F8Na2Pu (space group I4/mmm)
functional: r2SCAN meta-GGA
volume: 14 Å³/atom

BaFeO10Si4 (space group P4/ncc)
functional: r2SCAN+U
volume: 14 Å³/atom
experimental value: volume 14.19 Å³/atom (diffraction)

In2Na3RhS6 (space group C2/m)
functional: r2SCANh
volume: 20 Å³/atom

AuCuGdMg (space group F-43m)
functional: DFT (PBE)
volume: 20 Å³/atom

LaRuI (space group P63/mmc)
functional: r2SCAN+rVV10
volume: 32 Å³/atom

GdIrPb (space group P-62m)
functional: r2SCAN meta-GGA
volume: 22 Å³/atom

AuRhSb2Sc2 (space group I-42d)
functional: DFT (PBE)
volume: 22 Å³/atom

Pt2Se3Te (space group P3m1)
functional: r2SCAN meta-GGA
volume: 24 Å³/atom